titanite-type CaGe$_2$O$_5$ [C2/c, #15] was studied in AM05, where its hole mass (harmonic mean over directions) equals 2.551 m_e.

Within MS2, Ti$_2$GeSiO$_8$ [I$\bar{4}$, #82] (on the lattice of Zr2GeSiO8) (remark: doubtful) is found to have a hole mass (harmonic mean over directions) of 1.843 m_e.

Within DFT-r2SCAN, AlMoF$_6$ [Fm$\bar{3}$m, #225] (remark: doubtful) is found to have a hole mass (harmonic mean over directions) of 4.423 m_e.

As [R$\bar{3}$m, #166] was studied in rev-vdW-DF2, where its hole mass (harmonic mean over directions) equals 0.814 m_e. As measured, As (orthorhombic black-phosphorus type, Cmce) has a hole mass of 0.4 m_e (along c, 90 K, NanoARPES).

monoclinic benzene (C$_6$H$_6$) (+1.5% biaxial strain in the (001) plane) was studied in HSE06+D3 (remark: doubtful), where its hole mass (harmonic mean over directions) equals 2.615 m_e.

ScCdPS [R3m, #160] was studied in OFR2, where its hole mass (harmonic mean over directions) equals 1.807 m_e.

C$_6$H$_8$As$_2$ [P2$_1$/c, #14] was studied in r2SCAN+D3(BJ), where its hole mass (harmonic mean over directions) equals 0.425 m_e.

Within DFT (LDA), 1T-SnSe$_2$ is found to have a hole mass (harmonic mean over directions) of 0.417 m_e.